First-principles data

According to GGA-PBEsol, TiHf2CN2 [P-3m1, No. 164] has an average volume per atom of 11.0 Å^3/atom. According to MACE-MPA-0 (machine-learned potential), In2AlSb3 [I-4m2] has an average volume per atom of 33.8 Å^3/atom. According to PW91, TiNbCN [R3m, No. 160] has an average volume per atom of 10.6 Å^3/atom. At the GGA-PBEsol level, CaSrSn2O6 [P4/mmm, No. 123] shows an average volume per atom of 13.3 Å^3/atom. According to GGA-PBEsol, rock-salt tin arsenide [Fm-3m, No. 225] (under an applied pressure of 3 GPa) has an average volume per atom of 22.5 Å^3/atom. According to DFT-LDA, In4GaSb5 [Imm2, No. 44] has an average volume per atom of 32.5 Å^3/atom. At the Stillinger-Weber (force field) level, Zn2SeTe [P3m1, No. 156] shows an average volume per atom of 25.6 Å^3/atom. At the PET-OMat-S (machine-learned potential) level, NiFe [Pm-3m, No. 221] shows an average volume per atom of 11.4 Å^3/atom. In the lab, NiFe (P4/mmm) shows a volume of 11.49 Å³/atom (diffraction). According to GGA-PBE, orthorhombic PtSi [Pnma] (+1% biaxial strain in the (001) plane) has an average volume per atom of 15.5 Å^3/atom. When unstrained PtSi (Pnma) is measured, the volume is 14.79 Å³/atom (diffraction). According to PET-OMAD-S (machine-learned potential), potassium trisulfide (K2S3) [Cmc2_1, No. 36] (biaxially strained by +3% in the (001) plane) has an average volume per atom of 27.2 Å^3/atom. Experimentally, unstrained K2S3 (Cmc21) has a volume of 27.08 Å³/atom (diffraction). According to rev-vdW-DF2, HgPbS2 [P-6m2, No. 187] has an average volume per atom of 32.5 Å^3/atom. At the GGA-PBEsol level, α-zirconium shows an average volume per atom of 22.5 Å^3/atom. In experiments on it, the volume is 23.28 Å³/atom (diffraction). At the GGA-PBEsol level, Ge3Si3N8 [P-6, No. 174] shows an average volume per atom of 11.5 Å^3/atom. At the MACE-MPA-0 (machine-learned potential) level, zinc telluride (ZnTe) [P6_3mc, No. 186] (uniaxial [11-20] strain of -0.75%) shows an average volume per atom of 29.8 Å^3/atom. In the lab, unstrained ZnTe (F-43m) shows a volume of 28.22 Å³/atom (diffraction). At the DFT-LDA level, TiVO4 [P2_1/c, No. 14] shows an average volume per atom of 9.8 Å^3/atom. According to GGA-PBEsol, NbS [P-6m2] has an average volume per atom of 15.1 Å^3/atom. As measured, it has a volume of 15.55 Å³/atom (diffraction).